VTl2SCl5 (I4mm) by HSE06 => atomic volume 27 Å3/atom
Pt4Rh3 (Immm), ε_[001] = -2.4%, uniaxial by PET-MAD-S 1.6 (machine-learned potential) => atomic volume 15 Å3/atom
Pb5SnSe6 (P-3m1), +3% uniaxial strain along [0001] by GFN1-xTB (tight binding) => atomic volume 25 Å3/atom
Rb2TeCl4Br2 (I4/mmm) by PBEsol => atomic volume 31 Å3/atom
Al3GaN2P2 (P3m1), -0.75% isotropic strain within the (11-20) plane by r2SCAN => atomic volume 15 Å3/atom
In2PtGeO6 (R3), ε_[0001] = +2.4%, uniaxial by MACE-MPA-0 (machine-learned potential) => atomic volume 12 Å3/atom
MgPb5Se3Te3 (P3m1) by GFN1-xTB (tight binding) => atomic volume 27 Å3/atom
Al2In3Sb3As2 (Cm), external pressure of 0.5 GPa by SevenNet-0+D3(BJ) (machine-learned potential) => atomic volume 29 Å3/atom
Pt3Ni4 (Imm2) by PET-OMat-S (machine-learned potential) => atomic volume 13 Å3/atom
Ba3GeO4 (P4/mmm) by r2SCAN => atomic volume 20 Å3/atom
Mo5Ti (Cmmm) by vdW-DF3-opt1 => atomic volume 15 Å3/atom
AlFeGe (Pnma) by PBEsol => atomic volume 13 Å3/atom
PtAl4Si (P4/mmm) by HSE06 => atomic volume 17 Å3/atom
PtMoTa2 (P4/mmm) by r2SCAN+SOC => atomic volume 17 Å3/atom
TlAuSe (Cmcm) by r2SCAN => atomic volume 30 Å3/atom
CoCr (Pnma) by PBEsol => atomic volume 11 Å3/atom
TiZrSr2O6 (P4/mmm) by LDA+U => atomic volume 13 Å3/atom
AlCoIrMn (P4_222) by r2SCAN => atomic volume 13 Å3/atom
Al4AgCo3 (Im-3m) by MACE-MPA-0 (machine-learned potential) => atomic volume 13 Å3/atom
InLuSr2Te4 (P2/m) by r2SCAN => atomic volume 35 Å3/atom
C9H5F3MoO3 (P1), at 4 GPa by HSE06+D3(BJ) => atomic volume 10 Å3/atom; vs experimental value: C9H5F3MoO3 (P1) at ambient pressure: volume 12.06 Å³/atom (123 K, diffraction)
HfY2O5 (Cmcm), +2.4% isotropic strain within the (001) plane by r2SCAN => atomic volume 16 Å3/atom
CoPbLiH6 (P3m1) by r2SCAN => atomic volume 10 Å3/atom
Na2LiSbS4 (C2) by PBEsol => atomic volume 24 Å3/atom